K8Sr9Sn7HCl38F [P1]
functional: r2SCAN+rVV10
modulus of rigidity: 13 GPa
Young's modulus E: 34 GPa

Ga2V4O9 [P-3c1], (01-11) surface
functional: r2SCAN
E_surf: 1.5 J/m2

KCu9(0001) surface [P-3]
functional: r2SCAN+rVV10
E_surf: 0.2 J/m2

ScAl9N10 [P3m1]
functional: r2SCAN
total magnetic moment per atom: 0.0 μB per atom

Rb3As2Cl9 [P-3m1]
functional: r2SCAN+rVV10
total magnetic moment per atom: 0.0 μB per atom

anti-CdCl2-type diyttrium carbide
functional: r2SCAN
volume: 23 Å³/atom
observed: volume 22.71 Å³/atom (diffraction)

MgZnTe2 [R3m]
functional: mBJ
calculated TB-mBJ direct–fundamental bandgap difference ΔEg: 0.00 eV

Ta7TeS13 [R3]
functional: r2SCAN+rVV10
remark: the magnetic order is undecided
total magnetic moment per atom: 0.2 μB per atom

PbY5Al12N18 [Pm], spin-unpolarized
functional: r2SCANh
formation energy per atom: -1.5 eV atom⁻¹

LiCuCdSiSe4 [I-4], Se vacancy
functional: the study of a defect in HSE06 (with r2SCAN+rVV10's lattice and size correction)
donor ionisation energy EC − ED calculated with HSE06: 1.53 eV
HSE06 acceptor ionisation energy of the defect, measured from the top of the valence band: 2.15 eV
distance of the deepest anion-vacancy transition level from the closest band edge in HSE06: 0.65 eV

Gd2YO3ClF2 [P4/nmm]
functional: r2SCAN+rVV10
calculated energy gap: 4.4 eV

gadolinium scandate [Pnma]
functional: r2SCAN
maximum on-site magnetic moment: 6.85 Bohr magnetons
net magnetization: 0.00 T
lowest energy among non-FM spin configurations, referenced to FM: -2 meV per magnetic atom

MgHfGe3O9 [P-1]
functional: r2SCAN
bulk modulus B: 211 GPa

PrC12Br2 [Immm]
functional: r2SCAN+rVV10
bulk modulus B: 104 GPa

Ba2GaNbO6(10-13) surface [P63/mmc]
functional: r2SCAN
E_surf: 1.2 J/m2

GaGeH3CO3 [P-31c]
functional: HSE06
calculated energy gap: 5.5 eV